Calculated properties

[GGA-PBEsol] YSc2In3N6 in C2/m, monoclinic, uniaxial [010] strain of +0.8%: lattice parameter a = 10.35 angstrom, unit cell dimension b = 4.670 angstrom, length of lattice vector c = 6.536 angstrom, density = 6.744 g/cc, average distance from each atom to its closest neighbor = 2.256 angstrom, shortest Y–neighbor distance in the first coordination shell = 2.335 angstrom
[GLLB-SC] SnSi5Ge6 in Pm, monoclinic, +1.6% [100] uniaxial strain, lateral dimensions fixed (remark: doubtful): effective mass of electrons = 0.15 m_0
[MACE-MPA-0 (machine-learned potential)] GaAlO3 in R32, rhombohedral, same cell size and shape as InAlO3: B_0 = 106 GPa
[GGA-PBE] AuCuIn in P3m1, trigonal: formation enthalpy = 0.00 eV per atom
[HSE] CrBr3, sheet, +0.5% biaxial strain in its plane: ionization potential (IP) = 7.59 eV
[AM05] WMo in R3, rhombohedral, -3.6% (10-10) biaxial strain, out-of-plane dimension fixed: electronic DOS in a window of about ±0.2 eV centered on the Fermi energy = 0.520 states/eV per atom
[LDA] TlI, freestanding sheet, ε_biax = +3% in plane: E(ε) − E(0) = 11.54 meV/atom, average in-plane stress (tensile positive) = 1.004 N/m
[SevenNet-l3i5 (machine-learned potential)] NbS2, freestanding sheet: formation enthalpy = -1.02 eV per atom
[r²SCAN] SnSiO4 in C2 (remark: doubtful): directionally averaged hole effective mass (harmonic mean) = 6.628 m_0
[optB88-vdW] WMoTe4 in P-6m2, hexagonal: cell volume per atom = 27.4 Å^3/atom
[optB86b-vdW] Ti in Fm-3m: cell volume per atom = 16.9 Å^3/atom [observed: Ti (P63/mmc): volume = 17.66 Å³/atom (diffraction)]
[GGA-PBE] Ru8SiGe3 in P-6m2, hexagonal, same cell size and shape as Co8SiGe3: average distance from each atom to its closest neighbor = 2.354 angstrom, average distance from the Ru site to its first coordination shell = 2.553 angstrom
[SevenNet-l3i5+D3(BJ) (machine-learned potential)] 19H-SiC: formation enthalpy = -0.32 eV per atom [observed: SiC (cubic, beta, F-43m): formation enthalpy = -65.3 kJ/mol (298.15 K)]
[PBE+D4] Rb2CuSbCl6 in P-3m1, trigonal: theoretical minimum direct band gap = 1.486 eV
[r²SCAN] HfZrN in Cmmm, -2% uniaxial strain along [010] (remark: without LO-TO splitting): top zone-centre optical mode = 572 1/cm
[GGA-PBE] delta-NbNi3, (001) plane strained biaxially by -1%: lattice parameter a = 4.211 angstrom, unit cell dimension b = 5.061 angstrom, length of lattice vector c = 4.593 angstrom, density = 9.128 g/cc, average distance from each atom to its closest neighbor = 2.525 angstrom, shortest Nb–neighbor distance in the first coordination shell = 2.535 angstrom [observed: NbNi3 (Pmmn): a = 4.25, b = 5.11, c = 4.54 Å (diffraction, on the paper's own axes)]
[LDA] TmAgGe in P-62m, hexagonal, (0001) plane strained biaxially by -3%: cell volume per atom = 18.6 Å^3/atom
[GFN1-xTB (tight binding)] AlB3N2P2 in Amm2, orthorhombic (remark: doubtful: it relaxed to a cell whose proportions differ from the given one's by over 8%): cell volume per atom = 11.0 Å^3/atom
[GLLB-SC] MgCdSSe in R3m, +2.25% uniaxial strain along [11-20]: effective mass of electrons = 0.21 m_0
[LAK] Sc3Y2N5 in I4/mmm: effective mass of electrons = 0.27 m_0
[r²SCAN] Ga4Al2N3Sb3 in Cm, monoclinic: lattice parameter a = 20.75 angstrom, unit cell dimension b = 3.205 angstrom, length of lattice vector c = 6.822 angstrom, density = 5.556 g/cc, average distance from each atom to its closest neighbor = 2.115 angstrom, lattice parameter β (conventional cell) = 102.7 deg
[GGA-PBE] Hf2Si in I4/mcm: theoretical bandgap energy = 0.00 eV
[GGA-PBE] Sr2TiGeO6 in Fm-3m, cubic, same cell size and shape as Sr2ZrGeO6: theoretical minimum direct band gap = 2.510 eV
[r²SCAN] AgIn in Pm-3m, cubic: theoretical bandgap energy = 0.00 eV
[GGA-PBEsol] Ta2MoSi6 in I4/mmm: formation enthalpy = -0.53 eV per atom
[rev-vdW-DF2] SnHfMoSe6 in P3m1, trigonal: electronic DOS in a window of about ±0.2 eV centered on the Fermi energy = 0.246 states/eV per atom
[PET-OMat-S (machine-learned potential)] PdRu3 in Pm-3m, cubic: longitudinal wave speed c_L in a polycrystal = 6.245 km s⁻¹, polycrystalline transverse sound velocity = 3.586 km s⁻¹, Debye characteristic temperature from elastic data = 491.2 K
[revTPSS] YLuSi2O7 in C2/m: effective mass of electrons = 0.47 m_0
[MS2] In3AlP4 in P3m1, trigonal (remark: doubtful: it includes the strain energy of another functional's geometry): formation enthalpy = -0.35 eV per atom
[PBE0] LiCoF4 in P21/c, monoclinic (remark: not the ground state): theoretical bandgap energy = 4.74 eV
[r²SCAN] TiMo3N4 in P2/m, monoclinic, (001) plane strained biaxially by +1.6%: longest Mo–neighbour distance in the first coordination sphere = 2.209 angstrom, perpendicular strain ε_⊥ along the (001) normal = -0.780 %
[PET-OMat-S (machine-learned potential)] Pb3HfZr2Se9 in P3m1, trigonal, under 1 GPa: cell volume per atom = 29.8 Å^3/atom